Simulation summary

We ran HSE12 on VAg2BaS4 (space group I222) (remark: doubtful) and found that its computed VBM–CBM gap is 1.05 eV.

In the lab, unstrained SiO2 (quartz, P3121) shows a band gap of 9.0 eV (approximate). When low quartz (SiO2) (uniaxially strained by +0.5% along [0001]) is calculated with GLLB-SC, the computed VBM–CBM gap is 9.95 eV.

Experiment gives HgSe (F-43m) a band gap of 0.0 eV (zero-gap material). We ran M08-SO on HgSe (space group Cmc2_1) and found that its computed VBM–CBM gap is 0.94 eV.

When Ni7Fe (space group Fm-3m) (cell parameters taken from FePd7) is calculated with HSE06, the computed VBM–CBM gap is 0.00 eV.

We ran DD-PBE0 on RbGeSbBr6 (space group P312) (-1% uniaxial strain along [0001]) and found that its computed VBM–CBM gap is 4.17 eV.

When SnW2S3Se3 (space group Cm) ((001) plane strained biaxially by -1.6%) is calculated with HSE06+D3(BJ), the computed VBM–CBM gap is 0.96 eV.

We ran SOGGA on Ba2Cu2HfS5 (space group C2/m) (remark: doubtful: the gap is so narrow that the bands may be crossed or inverted) and found that its computed VBM–CBM gap is 0.07 eV.

When Co3ScB2 (space group P6/mmm) is calculated with HSE03 (remark: doubtful: it relaxed to a cell whose proportions differ from the given one's by over 8%), the computed VBM–CBM gap is 0.00 eV.

We ran HSE06 on In2Al2PSb2As (space group C2) (on the lattice of Ga2Al2PSb2As) and found that its computed VBM–CBM gap is 1.65 eV.

We ran WC on ScCsO2 (space group P6_3/mmc) (cell parameters taken from CsLuO2) and found that its computed VBM–CBM gap is 2.38 eV.

We ran mBJ on In2PdF6 (space group Fm-3m) and found that its computed VBM–CBM gap is 0.90 eV.

We ran HSE06 on AlLa2Si (space group Pmc2_1) and found that its computed VBM–CBM gap is 0.00 eV.

When MgCdSc8Zr2 (space group I4/mmm) (+1.6% biaxial strain in the (110) plane, other dimensions held) is calculated with HISS, the computed VBM–CBM gap is 0.00 eV.

We ran evGW0@PBEsol on POF (space group Pna21) and found that its computed VBM–CBM gap is 6.48 eV.

Experiment gives unstrained Li2O (Fm-3m) a band gap of 8.0 eV (single crystal). When Li2O (space group Fm-3m) ((110) plane strained biaxially by -4.5%) is calculated with WC, the computed VBM–CBM gap is 4.88 eV.

We ran HSE06 on CaWO4 (space group I41/a) and found that its computed VBM–CBM gap is 5.70 eV.

Measurements on unstrained CeO2 (fluorite, Fm-3m) find a band gap of 3.2 eV (single crystal, UV-visible absorption). When ceria (CeO2) (space group Fm-3m) (uniaxially strained by +1.6% along [110]) is calculated with AM05, the computed VBM–CBM gap is 1.91 eV.

As measured, CuBS2 (I-42d) has an optical gap of 3.61 eV (at an unstated temperature, by diffuse reflectance, on a powder). When CuBS2 (space group P2_1) is calculated with GW (G₀W₀@HSE06), the computed VBM–CBM gap is 1.87 eV.

When AuMgRbSe2 (space group P2/c) is calculated with r2SCAN+D3(BJ)+SOC, the computed VBM–CBM gap is 2.29 eV.

We ran HSE06 on ZrGeO4 (space group Cmmm) (uniaxially strained by -1.5% along [100]) and found that its computed VBM–CBM gap is 3.15 eV.

We ran HSE06 on ordered Hg0.2Zn0.8S (space group I-4m2) and found that its computed VBM–CBM gap is 2.32 eV.

We ran v2-sregTM on Ir3Cr (space group Pm-3m) and found that its computed VBM–CBM gap is 0.00 eV.

We ran optB86b-vdW on GaCdPdBa (space group R3m) (uniaxially strained by +2% along [0001]) and found that its computed VBM–CBM gap is 0.00 eV.

We ran HSE06 on Pt2Mo5Ti (space group P-4m2) and found that its computed VBM–CBM gap is 0.00 eV.